Calculated properties

r2SCAN predicts that H1 Li1 S1 Zn1 (space group R-3m, #166) has a cell volume per atom of 14.6 A^3/atom.

When unstrained Bi2O3 (P-421c) is measured, the volume is 16.91 Å³/atom (diffraction). PET-OMat-S (machine-learned potential) predicts that HP-Bi2O3 (space group P31c, #159) (+1.6% biaxial strain in the (0001) plane) has a cell volume per atom of 17.3 A^3/atom.

HSE06 predicts that GaAlIn2As4 (space group P2/m) has a cell volume per atom of 21.8 A^3/atom.

r2SCAN gives Cd3 Mg2 Te5 (space group R3m, #160) a cell volume per atom of 34.7 A^3/atom.

vdW-DF3-opt2 gives Ta5 W1 (space group P-3m1, #164) (at 16 GPa) a cell volume per atom of 16.4 A^3/atom.

r2SCAN+D4 gives BaCdS2O8 (space group R-3) a cell volume per atom of 13.4 A^3/atom.

r2SCAN predicts that Cd5SSe4 (space group I-4m2) has a cell volume per atom of 28.1 A^3/atom.

LDA gives Cd6 S7 Zn1 (space group R3m, #160) a cell volume per atom of 23.6 A^3/atom.

r2SCAN+SOC gives Zr2MoAu (space group P4/mmm) a cell volume per atom of 19.1 A^3/atom.

HSE06 gives Cd5 S2 Se3 (space group R3m, #160) (-0.5% biaxial strain in the (0001) plane) a cell volume per atom of 27.4 A^3/atom.

When AuSn (P63/mmc) is measured, the volume is 22.35 Å³/atom (diffraction). LDA predicts that delta-AuSn (space group P63/mmc) has a cell volume per atom of 22.0 A^3/atom.

PBEsol gives HfIrRh2 (space group P4/mmm) a cell volume per atom of 14.9 A^3/atom.

r2SCAN gives Ge1 Hf1 La1 (space group Fmmm, #69) a cell volume per atom of 25.2 A^3/atom.

vdW-DF2 gives S3 Te1 W2 (space group P3m1, #156) (-1% uniaxial strain along [11-20]) a cell volume per atom of 22.2 A^3/atom.

PBEsol predicts that half-Heusler HfPtGe (+1.2% uniaxial strain along [001]) has a cell volume per atom of 19.0 A^3/atom.

r2SCAN predicts that Al1 Mg2 Zn3 (space group R-3m, #166) has a cell volume per atom of 16.6 A^3/atom.

PET-OMat-S (machine-learned potential) predicts that Al2 In1 P2 Sb1 (space group Cm, #8) (-1.2% uniaxial strain along [100]) has a cell volume per atom of 25.2 A^3/atom.

SevenNet-l3i5 (machine-learned potential) predicts that Al1 O6 Sc3 (space group P-3m1, #164) has a cell volume per atom of 12.0 A^3/atom.

In experiments on SiC (P3m1) at ambient pressure, the volume is 10.34 Å³/atom (diffraction). MEAM (force field) predicts that 15R-SiC (space group R3m) (at 20 GPa) has a cell volume per atom of 9.6 A^3/atom.

PBEsol predicts that Ti2GeN (space group P63/mmc) has a cell volume per atom of 12.5 A^3/atom.

vdW-DF2 gives Ga5P2As3 (space group I-4m2) a cell volume per atom of 24.4 A^3/atom.

optPBE-vdW gives Ba2 Ge1 I6 (space group R-3m, #166) a cell volume per atom of 47.7 A^3/atom.

PBEsol predicts that Br6 Cs1 Mg1 Sb1 (space group P312, #149) (at 3 GPa) has a cell volume per atom of 32.1 A^3/atom.

PBEsol gives Ca2 O3 V1 (space group Immm, #71) (-1.6% uniaxial strain along [010]) a cell volume per atom of 11.7 A^3/atom.

r2SCAN gives Au1 Cu1 F6 (space group R-3, #148) a cell volume per atom of 14.0 A^3/atom.

HSE06+D3(BJ) predicts that S5 Se5 Sn2 Ti3 (space group P3m1, #156) (at 8 GPa) has a cell volume per atom of 18.4 A^3/atom.

HSE06 gives Al6 Si5 (space group R-3c, #167) (-2.4% biaxial strain in the (0001) plane) a cell volume per atom of 18.5 A^3/atom.

LDA gives Cl2 O1 Rb4 (space group I4/mmm, #139) a cell volume per atom of 31.0 A^3/atom.

PBEsol predicts that Al3 As3 Ga1 Sb1 (space group Amm2, #38) has a cell volume per atom of 24.3 A^3/atom.

r2SCAN predicts that BaSrIrNiO6 (space group F-43m) has a cell volume per atom of 12.5 A^3/atom.

In experiments on In1 Sb1 (F-43m), the volume is 33.98 Å³/atom (diffraction). optB86b-vdW gives In1 Sb1 (space group R-3m, #166) a cell volume per atom of 28.4 A^3/atom.

SevenNet-0 (machine-learned potential) gives ZrVAu (space group P4/nmm) (at 2.5 GPa) a cell volume per atom of 18.0 A^3/atom.